InGa$_4$AlAs$_6$ in P3m1 | PBEsol | theoretical band gap 0.2 eV
PbSnO$_3$ in Pm$\bar{3}$m, under 10 GPa | HSE06@PBE | theoretical band gap 3.7 eV; vs measured: PbSnO3 (Fd-3m) at ambient pressure: band gap 2.8 eV (powder, UV-vis diffuse reflectance)